DFT results

Compound; Space group; System; Theory; Result; experiment
CsRb3S2; No. 115; -; optB88-vdW; hole eff. mass (directional harmonic avg.) 2.143 m₀; -
Rb3TaTe4; No. 217; -; PET-OMat-S (machine-learned potential); "single-crystal elastic constant C11 22.33 GPa; single-crystal elastic constant C12 3.07 GPa; single-crystal elastic constant C44 -2.49 GPa"; -
beta-InSe; -; +1% uniaxial strain parallel to [0001]; r2SCAN+D3(BJ); "length of lattice vector a 4.016 Å; unit-cell edge length c 17.13 Å; ρ 5.379 g/cc; mean distance to the closest neighbouring atom 2.643 Å; distance from selenium to the closest atom in its first coordination shell 2.643 Å; d_max from Se to its first coordination shell 2.643 Å"; "unstrained InSe (P63/mmc): a = 4, c = 16.62 Å (powder, X-ray diffraction); unstrained InSe (hexagonal, P63/mmc): density 5.55 g/cm³"
Sc2GaAlN4; I-4; -1.5% uniaxial strain along [110]; r2SCAN meta-GGA; "strain energy per atom 1.312 meV per atom; axial stress under uniaxial loading (tensile positive) -2.258 GPa"; -
GaAlSe2; No. 140; +1.5% (001) biaxial strain, out-of-plane dimension fixed; r2SCAN meta-GGA; calculated band gap E_g 0.35 eV; -
CoPtAs; No. 129; -; r2SCAN meta-GGA; formation energy -0.12 eV/atom; -
Ac2SeTeF2; No. 164; -; r2SCAN+rVV10; formation energy -3.32 eV/atom; -
alpha-N; No. 205; at 1.5 gigapascals; DFT-LDA; effective mass of electrons 1.16 m₀; -